Computed values

[PBE+D3] 15R-ZnS (11-20), film 5.7 angstroms in thickness (remark: doubtful: it includes the strain energy of another functional's geometry): γ_surf = 0.7 J m⁻²
[AM05] cubic CsRbKScH6 [F-43m]: directional harmonic mean hole mass ⟨1/m_h*⟩⁻¹ = 1.259 m_0
[PBEsol] orthorhombic CoRuNi3Si10 [Imm2]: average volume per atom = 13 A^3/atom
[PBE] full-Heusler VCo2Si (110), film 8.0 angstroms in thickness: density of states N(E) averaged over approximately E_F ± 0.2 eV = 0.770 states/eV per atom, max. atomic spin moment m_s = 0.953 μB
[PBEsol] LuAu2In [Fm-3m], Pb substituting for In, 1 in 8: substitutional energy = 0.6 eV
[PBEsol] Mo3InSe3 [P63/m]: ΔE_f = -0.4 eV/atom
[PBEsol] tetragonal BaFe2As2 [I4/mmm]: ΔE_f = -0.6 eV/atom
[MACE-MPA-0 (machine-learned potential)] monoclinic PdPtSe4 [P2_1/c]: average volume per atom = 20 A^3/atom
[r2SCAN] Al4C2SO [Pm] (remark: doubtful: it includes the strain energy of another functional's geometry): enthalpy of mixing ΔH_mix from the R3m end members Al2CO and Al2CS = 13.78 meV/atom
[PBEsol] monoclinic Zn5S3Se2 [Cm], Ga-for-Zn substitution (Ga_Zn) (site 3 of 5), dopant: Ga, 6.67% (remark: doubtful: the moment doesn't fit the electron count, so bands are partly filled on this k-mesh): net spin magnetization integrated over the cell = 0.577 μB, max. atomic spin moment m_s = 0.125 μB
[PET-OMat-S (machine-learned potential)] trigonal Ga4TeSe2S [P3m1], neutral Te-on-Se antisite defect (Te_Se) (site 1 of 2), 32-atom supercell, referenced to the pure elements (remark: doubtful: it includes the strain energy of another functional's geometry): formation energy E_f = 0.7 eV
[r2SCAN] hcp Cu (0001), film 10.3 angstroms in thickness: WF = 4.9 eV; vs experiment: Cu (Fm-3m): work function 4.6 eV (approximate value)
[vdW-DF] rhombohedral GeBiSbTe4 [R3m] (remark: doubtful: the gap is so narrow that the bands may be inverted): effective mass of electrons = 0.19 m_0
[PBEsol] tetragonal PtNi2 (110) [I4/mmm], film 3.7 angstroms in thickness: WF = 5.4 eV
[PBEsol] LiSrAlIn2P4 [P-42m] (remark: doubtful: the cell and its end members may not have kept one structure): enthalpy of mixing ΔH_mix from the P-43m end members LiSrIn3P4 and LiSrAl3P4 = -11.53 meV/atom
[HSE06@PBE] tetragonal Sr2ZrSnO6 [P4/mbm]: calculated band-gap energy = 4.3 eV
[PBEsol] orthorhombic Fe2GeSi (010) [Pmn2_1], film 16.5 angstroms in thickness: mean distance to the closest neighbouring atom = 2.341 Å, geometric slab thickness excluding atomic radii = 15.91 Å, minimum interatomic distance = 2.256 Å
[PBE] SbVSe4 [Imma], (110) surface, 7.7 Å film (remark: doubtful: it includes the strain energy of another functional's geometry): γ_surf = 0.1 J m⁻²
[r2SCAN] α-PbO2-type SnO2 [Pbcn], (001) surface, 10.5 Å film: ionization energy = 7.6 eV; vs experiment: SnO2 (rutile, P42/mnm): ionisation energy 8.5 eV
[PBE] HfSn3O8 [P2/m], neutral Hf-on-Sn antisite (site 2 of 2), 24-atom cell: average outward movement of the atoms coordinating the defect site = -0.002 Å, maximum host-atom displacement = 0.016 Å
[optB88-vdW] trigonal Ga3AlIn2N6 (10-10) [P31m], film 9.9 angstroms in thickness: ionization energy = 5.5 eV
[rSCAN] cubic MgTe (110) [F-43m], film 20.7 angstroms in thickness: CBM depth below vacuum = 3.2 eV
[LDA] alpha-Al (001), film 10.0 angstroms in thickness (remark: doubtful): density of states N(E) averaged over approximately E_F ± 0.2 eV = 0.430 states/eV per atom
[optB86b-vdW] zincblende InP (110) [F-43m], film 8.4 angstroms in thickness (remark: doubtful: it includes the strain energy of another functional's geometry): γ_surf = 0.8 J m⁻²; vs experiment: surface energy 0.86 J/m² (single crystal, (110) face, indentation bend fracture)